Simulation summary

Compound  Space group  Functional  Result  observed
Zn2Al5  C2/c  r2SCAN  avg. Bader vol. (Zn) 17.3 Å³; avg. Bader vol. (Al) 15.4 Å³  -
intermetallic VFe₆Al₅  C2/m  r2SCAN  fractional change in magnetic moment per fractional change in volume 3.41; bulk modulus −V(∂P/∂V) 109 GPa  -
RbLiZnPo₂  I-4m2  r²SCAN+SOC  valence-band spin splitting 3 meV; spin-splitting parameter α of the valence band 0.19 eV Å; SOC-induced conduction-band spin splitting 3 meV; conduction-band spin-splitting constant α 0.42 eV Å  -
Li5SiP3  Cc  r2SCAN  CBM effective mass 1.40 m0  -
intermetallic CoRh₁₂Ir₃  P4/mmm  r2SCAN  shortest Co–Rh bond length 2.66 Å; Rh–Rh nearest-neighbor distance 2.66 Å; shortest Rh–Ir bond length 2.68 Å  -
TaNbP2  Imm2  r2SCAN  DOS at EF with SOC 0.04 per eV per atom; cohesion energy calculated with SO coupling 6.23 eV atom⁻¹  -
In₅S₅Cl  P2₁/m  r2SCAN  CBM effective mass 0.56 m0  -
2H-VTe2  P63/mmc  r²SCAN+rVV10  calculated band-gap energy (incl. SOC) 0.00 eV  -
Bi₃AsTe₃S₃  R3m  r²SCAN+rVV10 shifted to the HSE06 gap  refractive index extrapolated to infinite wavelength 4.61; electronic dielectric constant 21.2; RI at 589 nm 6.30; birefringence in the long-wavelength limit 0.371; double refraction for 589 nm light 1.564; optical absorption edge at 1 μm⁻¹ (direct transitions only) 0.46 eV  -
BaSn3As3  R-3  r²SCAN+rVV10  unscreened intraband plasma energy 1.84 eV; unscreened plasma energy (minimum over polarisation directions) 0.68 eV; energy of the lowest-lying plasmon 12.60 eV; fraction of incident sunlight absorbed by an opaque specimen 63 %; fraction of daylight transmitted by a 10-nm-thick film 41 %; spectral width of the hyperbolic regime 0.16 eV  -
La₃Fe₄CmO₁₂  Pm  r²SCAN+U  energy above the convex hull 3 meV atom⁻¹; crystallographic density Dx 7.38 g cm⁻³; net magnetic moment 7 μB per formula unit; formation energy with SOC -2.808 eV atom⁻¹  -
CrSBr  Pmmn  r²SCAN+rVV10  B/G 1.30; vl 4.06 km/s; transverse acoustic velocity 2.50 km/s; Debye-averaged speed of sound 2.76 km/s; θ_Debye 293 K; theoretical minimum κL 0.64 W/(m·K)  Debye temperature = 245 K (single crystal, calorimetric, T^3 term of specific heat)